Calculated properties

cubic CoSe2 [Pa-3] / DFT (PBEsol) / ν_H 0.240 / longitudinal acoustic velocity (polycrystalline average) 5.579 km s⁻¹ / transverse wave speed c_T in a polycrystalline solid 3.261 km s⁻¹ / Debye temperature derived from elastic moduli 430.0 K; vs experiment: Debye temperature = 345 K (calorimetric, low-temperature specific heat)
ZrSiC2 [P3m1], [11-20] axis strained uniaxially by +2.4% / DFT (PBEsol) / ν_H 0.347 / longitudinal acoustic velocity (polycrystalline average) 7.169 km s⁻¹ / transverse wave speed c_T in a polycrystalline solid 3.471 km s⁻¹ / Debye temperature derived from elastic moduli 490.6 K